Simulation summary

PBEsol predicts that Ga2PN (P-4m2, tetragonal) has a bulk modulus B_0 of 118 GPa. PET-OMat-S (machine-learned potential) gives BP (P-6m2) a V/N of 10.5 Å3/atom. Experiment gives BP (F-43m) a volume of 11.77 Å³/atom (diffraction). PBEsol predicts that gallium(III) antimonide-I (+2.25% uniaxial strain along [111]) has a shear modulus (VRH average) of 30.12 GPa, a Hill Young's modulus E_H of 74.90 GPa, a strain energy of 3.788 meV/atom, a uniaxial stress σ (positive in tension) of 2.033 GPa, a Hill-averaged Poisson ratio of 0.243 and a v_L (polycrystal) of 4.016 km s⁻¹. Experimentally, unstrained GaSb (F-43m) has a shear modulus of 34.2 GPa (isotropic average of measured elastic constants) and a longitudinal speed of sound of 4.26 km/s (298 K). Experimentally, unstrained GaSb (sphalerite, F-43m) has a Young's modulus of 76 GPa and a Poisson's ratio of 0.3. PBEsol gives zincite (zinc monoxide) (+1.5% uniaxial strain along [0001]) a min. optical phonon freq. at Γ (imag. as negative) of 87.46 cm-1. LAK gives ordered W0.25Mo0.75 (P4/mmm, tetragonal) (remark: doubtful) a density of states N(E) averaged over approximately E_F ± 0.2 eV of 0.418 states/eV per atom. EAM (force field) predicts that purple plague (AuAl2) (Fm-3m) (-0.8% biaxial strain in the (110) plane) has a V/N of 20.2 Å3/atom. Experiment gives unstrained AuAl2 (Fm-3m) a volume of 18.00 Å³/atom (diffraction). LAK gives PdS (palladium monosulfide) (P4_2/mmc, tetragonal) a calculated minimum direct band gap of 0.228 eV. Measurements on PdS (P42/m) find a band gap of 1.6 eV. PBEsol predicts that WC-type molybdenum monophosphide (at 2 GPa) has a V/N of 14.0 Å3/atom. In experiments on MoP (P-6m2) at ambient pressure, the volume is 14.35 Å³/atom (diffraction). GLLB-SC gives SnCdF6 (R-3, rhombohedral) a calculated bandgap energy of 7.38 eV. optB88-vdW gives Mo3Nb2 (R-3m, rhombohedral) a density of states N(E) averaged over approximately E_F ± 0.2 eV of 0.600 states/eV per atom. PBEsol predicts that GaInAg2Te4 (I-4, tetragonal) has a bulk modulus B_0 of 47 GPa. PBEsol gives BaLi5 (P6/mmm) a bulk modulus B_0 of 12 GPa. PBEsol+D3(BJ)+SOC gives wurtzite zinc telluride (P6_3mc, hexagonal) (at 3 GPa) a hole effective mass (harmonic mean over directions) of 0.188 m₀. As measured, ZnTe (zincblende, F-43m) at ambient pressure has a hole mass of 0.65 m_e (300 K). SevenNet-l3i5 (machine-learned potential) gives MoSi2-type Al2Os a V/N of 14.1 Å3/atom. HSE06 predicts that anatase-type zirconium(IV) oxide has a calculated minimum direct band gap of 5.829 eV. Measurements on ZrO2 (monoclinic, P21/c) find a smallest direct gap of 5.3 eV (electron energy loss spectroscopy). r2SCAN+rVV10 predicts that pyrite-type nickel diarsenide (Pa-3, cubic) has a density of states N(E) averaged over approximately E_F ± 0.4 eV of 0.229 states/eV per atom.